Computed values

- TiCrC2 [R-3m], (11-20) surface, 8.8 Å film: DFT-PBEsol (remark: doubtful) electron work function 4.5 eV
- (110)-oriented cubic LiAg2Cd surface [Fm-3m], 7.0-Å-thick slab: DFT-PBE electron work function 4.0 eV
- WGeSi, slab model of the (100) surface, thickness of about 8 Å, with substitution of the outermost Ge by Ta: DFT-PBEsol electron work function 4.4 eV
- (111)-oriented L12 HfRh3 surface, 6.8-Å-thick slab: optB86b-vdW electron work function 4.9 eV
- (111)-oriented fcc rhodium surface, 8.9-Å-thick slab: DFT (r2SCAN) electron work function 5.1 eV [expt.: work function = 5.46 eV (single crystal, (111) face, recommended value from a review of measurements)]
- hexagonal titanium nitride (TiN) [P6_3/mmc], (10-10) slab, 5.0-Å-thick slab: DFT-PBEsol electron work function 3.4 eV [expt.: TiN (Fm-3m): work function = 4.5 eV (approximate value)]
- tetragonal MnFeSe2 [P-4m2], 2D sheet, number of layers: 4: rev-vdW-DF2 electron work function 4.6 eV
- NiBi2 [C2/m], (001) surface, 5.5 Å film: DFT-PBE electron work function 4.0 eV
- (11-20)-oriented rhombohedral MnCu surface [R-3m], 5.1-Å-thick slab: DFT-PBE (remark: not the ground state) electron work function 4.0 eV
- Ga3As2Sb [I-4m2], (100) surface, 6.2 Å film: PBE+D3(BJ) (remark: doubtful) electron work function 4.7 eV
- (110)-oriented B1 yttrium nitride surface, 15.6-Å-thick slab: DFT-PBEsol electron work function 2.8 eV
- Ge2SiC3 [Cm], (010) surface, 8.0 Å film: DFT-PBE electron work function 4.6 eV
- (11-20)-oriented trigonal SrMn2P2 surface [P-3m1], 7.5-Å-thick slab: DFT (LDA) electron work function 3.5 eV
- GeSb2Se4, neutral missing Ge atom (v_Ge) in a sheet, 28-site supercell: rev-vdW-DF2 (remark: doubtful) electron work function 5.0 eV
- NaIn [Fd-3m], (001) surface, 9.3 Å film: DFT-PBE electron work function 3.0 eV
- L11 NiCu [R-3m], (10-10) surface, 4.3 Å film: DFT-PBEsol electron work function 4.9 eV